Computed values

formula  symmetry  case  functional  remark  result  expt.
WIrGe2  Fm-3m  -  GGA-PBE  without LO-TO splitting  highest zone-center phonon 202 cm⁻¹  -
NaCuSi  P63/mmc  -  GGA-PBEsol  -  lowest optical phonon at the zone centre (negative if imaginary) 65.35 cm⁻¹  -
InB2N3  P3m1  -  HSE06@PBE  -  calculated smallest direct gap 1.641 eV  -
LiBGeO4  I-4  -  GGA-PBEsol  -  volume 10.0 Å³ per atom  volume = 9.99 Å³/atom (diffraction)
bcc Rb  -  (001)-plane biaxial strain: +1.6%  WC  -  density of states within about 0.2 eV of the Fermi level 0.885 states/eV per atom; mean Fermi velocity 7.326 10⁵ m/s  -
α-B  R-3m  -1.6% biaxial strain in the (10-10) plane  PET-OMAD-S (machine-learned potential)  -  mean lattice thermal conductivity at 300 K 124.0 W/(m K); lattice thermal conductivity across the c axis at 300 K 104.5 W/(m K); lattice thermal conductivity along the c axis at 300 K 163.0 W/(m K); mean lattice thermal conductivity at 300 K with a single isotope of each element 149.3 W/(m K)  unstrained B (phase not stated): thermal conductivity = 27.6 W/(m K) (300 K), thermal conductivity = 27 W/(m K) (crystalline); unstrained B (rhombohedral, R-3m): thermal conductivity = 27 W/(m K) (298 K)
rocksalt LaTe  Fm-3m  (111)-plane biaxial strain: -4.5%  GGA-PBEsol  -  volume 31.9 Å³ per atom  unstrained LaTe (Fm-3m): volume = 33.32 Å³/atom (diffraction)
ordered Sc0.5Ga0.5N  P-4m2  -  GW (G0W0@PBEsol)  -  calculated band gap 2.98 eV  -
perovskite CaNiH3  -  -  MACE-MPA-0 (machine-learned potential)  -  formation energy -0.54 eV per atom  -
Sc3InB  Pm-3m  cell parameters taken from Sc3InN  GGA-PBE  -  density of states within about 0.2 eV of the Fermi level 0.930 states/eV per atom  -
AlZrC2  R-3m  -  GGA-PBEsol  -  bulk modulus 205 GPa  -
Ge2STe  R3m  -  rev-vdW-DF2  -  lattice constant a 4.012 Å; lattice constant c 20.52 Å; density 5.313 g/cm³; mean distance to the nearest neighbour 2.707 Å; shortest distance from S to its first shell of neighbours 2.603 Å; longest distance from S to its first shell of neighbours 2.603 Å  -